Band gap: theory against experiment

SbO2 (Pna21)
- calculated, PBEsol: 2.05 eV
- calculated, PBE0: 4.06 eV
- calculated, r²SCAN: 2.62 eV
- experiment: 3.26 eV (powder, UV-vis absorption at room temperature)

chalcopyrite CuAlS2 (I-42d)
- calculated, PBE0: 3.85 eV
- calculated, PBE: 1.65 eV
- calculated, r²SCAN: 2.28 eV
- experiment: 3.49 eV (chalcopyrite, 300 K, direct, electroreflectance)
- experiment: 3.46 eV

FeSn (P6/mmm)
- calculated, PBEsol: 0.00 eV
- calculated, LDA: 0.00 eV
- calculated, PBEsol+DMFT: 0.00 eV
- experiment: 0 eV (metallic, no gap)

YbRh2Si2 (I4/mmm)
- calculated, HSE06: 0.00 eV
- calculated, r²SCAN: 0.00 eV
- calculated, PBE: 0.00 eV
- experiment: 0 eV (a metal, no gap)

Cu2MgO3 (Pmmn)
- calculated, PBE: 0.00 eV
- calculated, LDA: 0.00 eV
- calculated, r²SCAN: 1.32 eV
- experiment: 1.0 eV

ScN (Fm-3m)
- calculated, dielectric-dependent hybrid r2SCAN: 0.92 eV
- calculated, r2SCAN+rVV10: 0.31 eV
- calculated, HSE06: 0.92 eV
- experiment: 0.9 eV
- experiment: 1.2 eV (rock salt, ARPES)

Li2GeTeO6 (R3)
- calculated, GW (G0W0@PBE): 3.41 eV
- calculated, PBEsol: 1.62 eV
- calculated, LAK: 2.79 eV
- experiment: 4.65 eV (powder, diffuse reflectance)

barite-type BaCrO4
- calculated, LDA: 2.76 eV
- calculated, r²SCAN: 3.23 eV
- calculated, PBEsol: 2.87 eV
- experiment: 2.63 eV

CdCl2-type NiCl2 (R-3m)
- calculated, mBJ: 3.72 eV
- calculated, HSE06: 4.23 eV
- calculated, PBEsol: 0.86 eV
- experiment: 4.7 eV (single crystal, 100 K, photoconductivity)

Nowotny–Juza LiZnN
- calculated, PBE0: 2.55 eV
- calculated, PBE: 0.53 eV
- calculated, HSE06: 1.90 eV
- experiment: 1.98 eV (photoacoustic spectroscopy)
- experiment: 1.91 eV (at an unstated temperature)

orthorhombic FeGaO3
- calculated, r2SCAN+U: 2.61 eV
- calculated, r²SCAN: 1.74 eV
- calculated, HSE06: 3.66 eV
- experiment: 2.7 eV (approximate value, photocatalyst sample)
- experiment: 2.2 eV (orthorhombic Pna21, powder, 300 K, UV-vis diffuse reflectance)
- experiment: 2.3 eV (approximate value)

Y2Fe2Si2C (C2/m)
- calculated, HSE06: 0.00 eV
- calculated, LDA: 0.00 eV
- calculated, PBEsol: 0.00 eV
- experiment: 0 eV (a metal, no gap)